{"compound": "Ba3CaTe2Se2", "space_group": "Cmmm, #65", "method": "PET-MAD-S 1.6 (machine-learned potential)", "V/N [Å³/atom]": 37.5}
{"compound": "CsHg2TlSe4", "space_group": "I222, #23", "method": "LAK", "V/N [Å³/atom]": 36.8}
{"compound": "Nb6MoCr", "space_group": "I4/mmm, #139", "method": "SevenNet-0 (machine-learned potential)", "V/N [Å³/atom]": 17.3}
{"compound": "Ir2CuPd", "space_group": "F222, #22", "method": "DFT (LDA)", "V/N [Å³/atom]": 13.2}
{"compound": "Li2RaSnSe4", "space_group": "I-42m, #121", "method": "hybrid DFT (HSE06)", "V/N [Å³/atom]": 28.1}
{"compound": "TiV2Mn", "space_group": "Immm, #71", "method": "MACE-MPA-0 (machine-learned potential)", "V/N [Å³/atom]": 13.4}
{"compound": "LaH2Br", "space_group": "C2/m, #12", "method": "PET-MAD-S 1.6+D3(BJ) (machine-learned potential)", "V/N [Å³/atom]": 18.5}
{"compound": "Lu2Ge2O7", "space_group": "C2/m, #12", "expt.": "Lu2Ge2O7 (P41212): volume = 12.57 Å³/atom (diffraction)", "method": "r2SCAN+D3(BJ)", "V/N [Å³/atom]": 13.5}
{"compound": "HfCo4Ge6", "space_group": "I-42m, #121", "method": "DFT (PBEsol)", "V/N [Å³/atom]": 14.5}
{"compound": "Al4B2N2As3P", "space_group": "P1, #1", "method": "DFT (PBEsol)", "V/N [Å³/atom]": 14.8}
{"compound": "galena (PbS)", "space_group": "Fm-3m, #225", "expt.": "volume = 26.15 Å³/atom (diffraction)", "method": "rev-vdW-DF2", "V/N [Å³/atom]": 27.2}
{"compound": "Mg2Zn4S5Te", "space_group": "Cm, #8", "method": "DFT (PBEsol)", "V/N [Å³/atom]": 21.7}
{"compound": "Hf2ZrAlN", "space_group": "Cmc21", "method": "hybrid DFT (HSE06)", "V/N [Å³/atom]": 16.9}
{"compound": "TiMo3", "space_group": "Immm", "method": "DFT (PBEsol)", "V/N [Å³/atom]": 15.3}
{"compound": "IrSF", "space_group": "P3m1, #156", "method": "rVV10", "V/N [Å³/atom]": 15.8}
{"compound": "Zr4CoGa", "space_group": "P4/mcc, #124", "method": "DFT (PBEsol)", "V/N [Å³/atom]": 18.8}
{"compound": "Ga5AlN3Sb3", "space_group": "Cm", "method": "DFT (r2SCAN)", "V/N [Å³/atom]": 18.4}
{"compound": "SnS2", "space_group": "P4_2/nmc, #137", "method": "r2SCAN+D3(BJ)-ATM", "V/N [Å³/atom]": 26.1}
{"compound": "CaAuInGa", "space_group": "C2/m, #12", "method": "PET-OMAD-S (machine-learned potential)", "V/N [Å³/atom]": 21.1}
{"compound": "Zr8Ni", "space_group": "I4/mmm, #139", "method": "PET-OMat-S (machine-learned potential)", "V/N [Å³/atom]": 21.4}
{"compound": "TaCo5", "space_group": "Cmmm, #65", "method": "DFT (PBEsol)", "V/N [Å³/atom]": 11.3}
{"compound": "Cd8Zr3TiO16", "space_group": "P2, #3", "method": "DFT (r2SCAN)", "V/N [Å³/atom]": 14.1}
{"compound": "PoSe3", "space_group": "Im-3m, #229", "method": "PET-MAD-S 1.6 (machine-learned potential)", "V/N [Å³/atom]": 26.0}
{"compound": "Y3Ag2Al", "space_group": "P4/mmm, #123", "method": "r2SCAN+rVV10", "V/N [Å³/atom]": 23.4}
{"compound": "Ag4Al", "space_group": "I4/m", "method": "SevenNet-l3i5 (machine-learned potential)", "V/N [Å³/atom]": 17.4}
{"compound": "MgCdSn2F12", "space_group": "I4/mmm, #139", "method": "DFT (r2SCAN)", "V/N [Å³/atom]": 17.6}
{"compound": "Ag2CdGeS4", "space_group": "I-42m, #121", "method": "r2SCAN+rVV10", "V/N [Å³/atom]": 22.7}
{"compound": "CuI2Br", "space_group": "P21/m", "method": "r2SCAN+D3(BJ)-ATM", "V/N [Å³/atom]": 31.7}
{"compound": "MgPbP2", "space_group": "I-42d, #122", "method": "PBEsol+D3(BJ)", "V/N [Å³/atom]": 25.9}
{"compound": "Ti3NbCo4Si4", "space_group": "Pm, #6", "method": "DFT (r2SCAN)", "V/N [Å³/atom]": 14.5}
{"compound": "La2GaAl5", "space_group": "Amm2, #38", "method": "DFT (r2SCAN)", "V/N [Å³/atom]": 22.3}
{"compound": "RbK2OCl", "space_group": "P4/mbm, #127", "method": "DFT (r2SCAN)", "V/N [Å³/atom]": 27.9}